Within r2SCAN, AuCu5Sn5Bi in P1 is found to have a cell parameter a of 4.213 Å, a cell length b of 5.136 Å and a lattice constant c of 11.20 Å.
SbSc4Te3 in No. 12 was studied in r2SCAN, where its cell parameter a equals 8.352 Å, its cell length b equals 11.79 Å and its lattice constant c equals 4.157 Å.
Within r2SCAN, a Br substitutional on O (Br_O) (next to 1 Cu) in CuO3Sr2 in No. 71 (on 1 of 15 sublattice sites) is found to have a cell parameter a of 3.547 Å, a cell length b of 4.004 Å, a lattice constant c of 12.90 Å, a mean nearest-neighbor distance dNN of the dopant site of 2.392 Å and a relative change in volume per atom of 5.527 %.
Within r2SCAN, a Ti substitutional on Zr (Ti_Zr) in CuGaZr in No. 216 (on 1 of 8 sublattice sites) is found to have a cell parameter a of 5.930 Å, a mean distance between the dopant and its 4 nearest neighbours of 2.503 Å and a relative change in volume per atom of -1.304 %.
AsB4NP2 in No. 8 was studied in r2SCAN, where its cell parameter a equals 5.755 Å, its cell length b equals 3.015 Å, its lattice constant c equals 10.57 Å, its density equals 3.632 g/cm3, its mean nearest-neighbor separation equals 1.802 Å and its conventional unit cell angle β equals 104.6 degrees.
ClGa4La3 in No. 140 was studied in r2SCAN, where its cell parameter a equals 8.195 Å and its lattice constant c equals 11.43 Å. Experimentally, it has a = 8.195, c = 11.363 Å (293 K, diffraction).
Within HSE06+D3, Bi3S2SbTe4 in No. 6 is found to have a cell parameter a of 7.294 Å, a cell length b of 4.224 Å, a lattice constant c of 10.44 Å, a density of 6.997 g/cm3, a mean nearest-neighbor separation of 2.881 Å and a conventional unit cell angle β of 102.5 degrees.
Ba4Br6O in No. 186 was studied in HSE06, where its cell parameter a equals 10.39 Å and its lattice constant c equals 8.010 Å. In the lab, it shows a = 10.301 Å (single crystal, 173 K, single-crystal X-ray diffraction).